How well do first-principles methods describe U2Pt2Sn (P42/mnm)?

Band gap: calculated: r2SCAN meta-GGA 0.00 eV | expt.: 0 eV (a metal, no gap)